{"formula": "La2Ni2Ge2C", "sg": "C2/m", "xc": "r2SCAN", "remark": "metallic, and in good metals electrons carry most of the heat", "Pugh's ratio B/G": 2.24, "longitudinal sound velocity vL [km/s]": 4.30, "speed of sound (transverse waves) [km/s]": 2.27, "average acoustic velocity [km/s]": 2.54, "TD [K]": 285, "κ_min [W/(m·K)]": 0.70}
{"formula": "Tb2Ba3O5Cl2", "sg": "I4/mmm", "xc": "r2SCAN", "Pugh's ratio B/G": 2.19, "longitudinal sound velocity vL [km/s]": 4.44, "speed of sound (transverse waves) [km/s]": 2.37, "average acoustic velocity [km/s]": 2.64, "TD [K]": 287, "κ_min [W/(m·K)]": 0.68}
{"formula": "Sn4Pt2Rh", "sg": "C2/m", "xc": "r2SCAN", "remark": "metallic, and in good metals electrons carry most of the heat", "Pugh's ratio B/G": 2.64, "longitudinal sound velocity vL [km/s]": 3.70, "speed of sound (transverse waves) [km/s]": 1.86, "average acoustic velocity [km/s]": 2.08, "TD [K]": 224, "κ_min [W/(m·K)]": 0.54}
{"formula": "LaC8", "sg": "P6/mmm", "xc": "r2SCAN", "remark": "metallic, and in good metals electrons carry most of the heat", "Pugh's ratio B/G": 1.73, "longitudinal sound velocity vL [km/s]": 9.19, "speed of sound (transverse waves) [km/s]": 5.25, "average acoustic velocity [km/s]": 5.83, "TD [K]": 774, "κ_min [W/(m·K)]": 2.2}
{"formula": "La2C2Te", "sg": "C2/c", "xc": "r2SCAN", "remark": "metallic, and in good metals electrons carry most of the heat", "Pugh's ratio B/G": 2.40, "longitudinal sound velocity vL [km/s]": 4.17, "speed of sound (transverse waves) [km/s]": 2.16, "average acoustic velocity [km/s]": 2.42, "TD [K]": 250, "κ_min [W/(m·K)]": 0.57}
{"formula": "α-LiSiON", "xc": "r2SCAN", "Pugh's ratio B/G": 1.24, "longitudinal sound velocity vL [km/s]": 9.16, "speed of sound (transverse waves) [km/s]": 5.71, "average acoustic velocity [km/s]": 6.29, "TD [K]": 876, "κ_min [W/(m·K)]": 2.5}
{"formula": "hexahydroborite (Ca[B(OH)4]2·2H2O)", "xc": "r2SCAN+rVV10", "Pugh's ratio B/G": 1.96, "longitudinal sound velocity vL [km/s]": 5.74, "speed of sound (transverse waves) [km/s]": 3.16, "average acoustic velocity [km/s]": 3.52, "TD [K]": 529, "κ_min [W/(m·K)]": 1.7}
{"formula": "CoTiGe", "sg": "P-62m", "xc": "r2SCAN", "remark": "metallic, and in good metals electrons carry most of the heat", "Pugh's ratio B/G": 1.96, "longitudinal sound velocity vL [km/s]": 6.23, "speed of sound (transverse waves) [km/s]": 3.44, "average acoustic velocity [km/s]": 3.83, "TD [K]": 477, "κ_min [W/(m·K)]": 1.3}
{"formula": "jacobsite (Fe2MnO4)", "xc": "r2SCAN+U", "Pugh's ratio B/G": 2.66, "longitudinal sound velocity vL [km/s]": 7.24, "speed of sound (transverse waves) [km/s]": 3.62, "average acoustic velocity [km/s]": 4.06, "TD [K]": 543, "κ_min [W/(m·K)]": 1.6}
{"formula": "VLa3N5", "sg": "I4/mcm", "xc": "r2SCAN", "remark": "metallic, and in good metals electrons carry most of the heat", "Pugh's ratio B/G": 2.26, "longitudinal sound velocity vL [km/s]": 5.64, "speed of sound (transverse waves) [km/s]": 2.98, "average acoustic velocity [km/s]": 3.33, "TD [K]": 401, "κ_min [W/(m·K)]": 1.1}
{"formula": "Ce7O12", "sg": "R-3", "xc": "r2SCAN+U", "remark": "metallic, and in good metals electrons carry most of the heat", "Pugh's ratio B/G": 2.45, "longitudinal sound velocity vL [km/s]": 5.88, "speed of sound (transverse waves) [km/s]": 3.02, "average acoustic velocity [km/s]": 3.38, "TD [K]": 402, "κ_min [W/(m·K)]": 1.1}
{"formula": "V2CrO5", "sg": "Cc", "xc": "r2SCAN+U", "Pugh's ratio B/G": 2.18, "longitudinal sound velocity vL [km/s]": 8.50, "speed of sound (transverse waves) [km/s]": 4.54, "average acoustic velocity [km/s]": 5.07, "TD [K]": 697, "κ_min [W/(m·K)]": 2.1}
{"formula": "Ti3GeCN", "sg": "P-3m1", "xc": "r2SCAN", "remark": "metallic, and in good metals electrons carry most of the heat", "Pugh's ratio B/G": 1.51, "longitudinal sound velocity vL [km/s]": 8.13, "speed of sound (transverse waves) [km/s]": 4.82, "average acoustic velocity [km/s]": 5.34, "TD [K]": 696, "κ_min [W/(m·K)]": 1.9}
{"formula": "Mg5AgS6", "sg": "C2/m", "xc": "r2SCAN", "remark": "metallic, and in good metals electrons carry most of the heat", "Pugh's ratio B/G": 1.82, "longitudinal sound velocity vL [km/s]": 6.42, "speed of sound (transverse waves) [km/s]": 3.62, "average acoustic velocity [km/s]": 4.03, "TD [K]": 458, "κ_min [W/(m·K)]": 1.1}
{"formula": "Ca2YCu2Al7", "sg": "R-3m", "xc": "r2SCAN", "remark": "metallic, and in good metals electrons carry most of the heat", "Pugh's ratio B/G": 1.38, "longitudinal sound velocity vL [km/s]": 6.56, "speed of sound (transverse waves) [km/s]": 3.98, "average acoustic velocity [km/s]": 4.40, "TD [K]": 493, "κ_min [W/(m·K)]": 1.1}
{"formula": "TaPbS2", "sg": "P6_3/mmc", "xc": "r2SCAN", "remark": "metallic, and in good metals electrons carry most of the heat", "Pugh's ratio B/G": 2.75, "longitudinal sound velocity vL [km/s]": 3.67, "speed of sound (transverse waves) [km/s]": 1.82, "average acoustic velocity [km/s]": 2.04, "TD [K]": 217, "κ_min [W/(m·K)]": 0.52, "lab value": "Debye temperature 120 K (single crystal, calorimetric, low-temperature heat capacity)"}